Computed values

crystal; space group; system; theory; remark; result; measured
In3Al4P3As4; R3m; -; r2SCAN; doubtful; electron band mass 0.37 m_e; -
wurtzite cadmium sulphide; P6₃mc, hexagonal; -; r2SCAN+D3(BJ); -; calculated E_g (direct) 1.637 eV; band gap = 2.42 eV
In₅P₂As₂Sb; Imm2, orthorhombic; (001) plane strained biaxially by -3%; PBE; -; "longest P bond length in the first coordination shell 2.596 Å; (001) out-of-plane strain 3.094 %"; -
GaB3N3P; Pmm2; -; PET-OMat-S+D3(BJ) (machine-learned potential); -; softest optical mode frequency at q = 0 (negative if unstable) -41.63 1/cm; -
YAl₄N₅; C2/m, monoclinic; -; r2SCAN; -; mean atomic volume 9.9 Å³ per atom; -
MnFe₂Co₂; Fmmm, orthorhombic; -; PBEsol; -; calculated VBM–CBM gap 0.00 eV; -
full-Heusler CrRu2Al; Fm-3m; -; SCAN; "not the ground state; doubtful: it includes the strain energy of another functional's geometry"; formation energy per atom -0.48 eV atom⁻¹; -
Cu₂InGaO₄; P3̄m1, trigonal; -; SevenNet-0+D3(BJ) (machine-learned potential); -; softest optical mode frequency at q = 0 (negative if unstable) 29.63 1/cm; -
Sn3SSeTe; P3m1; on the lattice of Pb3SSeTe; r2SCAN; -; "c11 63.35 GPa; c12 18.92 GPa; c13 14.62 GPa; c33 21.59 GPa; c44 -42.43 GPa"; -
Cs2CuInI6; Fm-3m; -; r2SCAN; -; mean atomic volume 39.8 Å³ per atom; -
Pt; Fm-3m; -0.8% biaxial strain in the (001) plane; PBE; -; "density of electronic states g(E) within roughly 0.2 eV on either side of the Fermi level 1.749 states/eV per atom; mean Fermi velocity ⟨v_F⟩ 4.373 10⁵ m/s; strain energy E_s 1.584 meV per atom; average in-plane normal stress (+ tensile, − compressive) -2.200 GPa"; -
SrZn2P2; P-3m1; -; PBE+rVV10L; -; mean atomic volume 20.6 Å³ per atom; -
NbMoSe₂S₂; P3m1, trigonal; P3m1 configuration, 10% heteroatomic pairs; LDA; -; "density of electronic states g(E) within roughly 0.4 eV on either side of the Fermi level 0.380 states/eV per atom; energy difference ΔE with respect to the P3m1 arrangement having 40% dissimilar-atom pairs 2.998 meV per atom"; -
Sn2Si3C4Ge; R3m; -; MACE-MPA-0 (machine-learned potential); -; softest optical mode frequency at q = 0 (negative if unstable) 58.66 1/cm; -
ordered Mg₀.₅Zn₀.₅O; P3m1, trigonal; (0001) plane strained biaxially by +1.5%; MACE-MPA-0 (machine-learned potential); without LO-TO splitting; top zone-centre optical mode 492 1/cm; -
HfNb3N4; R-3m; -; PBEsol; -; "density 9.962 g/cm^3; average distance from each atom to its closest neighbor 2.197 Å; a-axis length 3.121 Å; c 30.43 Å; ⟨d⟩ from the Nb site to its 6 NNs 2.202 Å"; -
NaAlO2; R-3m; -; PBE+D3; -; calculated E_g (direct) 1.829 eV; -
Sc2GaN3; I4/mmm; -; PBE; -; "density 5.045 g/cm^3; average distance from each atom to its closest neighbor 2.175 Å; a-axis length 3.160 Å; c 13.29 Å; ⟨d⟩ from the Ga site to its 6 NNs 2.217 Å"; -
LaYAl₂O₆; Imm2, orthorhombic; -; revTPSS; -; electron band mass 0.72 m_e; -
LaF3; Pnma; -; r2SCAN+D3(BJ); -; harmonic mean of the directional hole effective masses 1.433 m_e; -
HfTiMo2Si4; Pm; -; PET-OMat-S (machine-learned potential); -; formation energy per atom -0.50 eV atom⁻¹; -
copper tungsten sulfide (Cu₂WS₄); -; 2D sheet, in-plane uniaxial ε = +1%, ⊥ shortest lattice translation; PBEsol; -; electron band mass 1.26 m_e; -
InBN₂; P6̄m2, hexagonal; -; rev-vdW-DF2; -; mean atomic volume 15.2 Å³ per atom; -
Mn₂AsCl; Cm, monoclinic; same cell size and shape as Mn₂PCl; HSE06; -; largest atomic spin magnetic moment 3.754 μ_B; -
SnSi4CGe4; Cm; -0.8% biaxial strain in the (001) plane; GFN1-xTB (tight binding); -; calculated VBM–CBM gap 0.00 eV; -
InPbSi; P6₃/mmc, hexagonal; at a pressure of 1.5 GPa; SCAN; -; density of electronic states g(E) within roughly 0.2 eV on either side of the Fermi level 0.401 states/eV per atom; -
chromium mononitride (CrN); I4/mmm, tetragonal; shear strain of +1.2% between the [100] and [001] directions; PBEsol; doubtful; density of electronic states g(E) within roughly 0.4 eV on either side of the Fermi level 0.652 states/eV per atom; -
Sb2TiAlO6; Pmm2; -; HSEsol; -; calculated VBM–CBM gap 0.00 eV; -
hexagonal gallium(II) sulfide; -; -; LDA; -; mean atomic volume 20.9 Å³ per atom; volume = 21.57 Å³/atom (diffraction)
ZnCdGaAl₃O₈; R3m, rhombohedral; (0001) plane strained biaxially by -0.75%; r2SCAN; -; mean atomic volume 10.1 Å³ per atom; -
D019 yttrium trialuminide; P6₃/mmc, hexagonal; (0001) plane strained biaxially by -1.2%; r2SCAN; -; mean atomic volume 19.2 Å³ per atom; -
tin(IV) sulfide (SnS₂); -; 2D sheet; PBE; -; E_vac − E_CBM 5.29 eV; -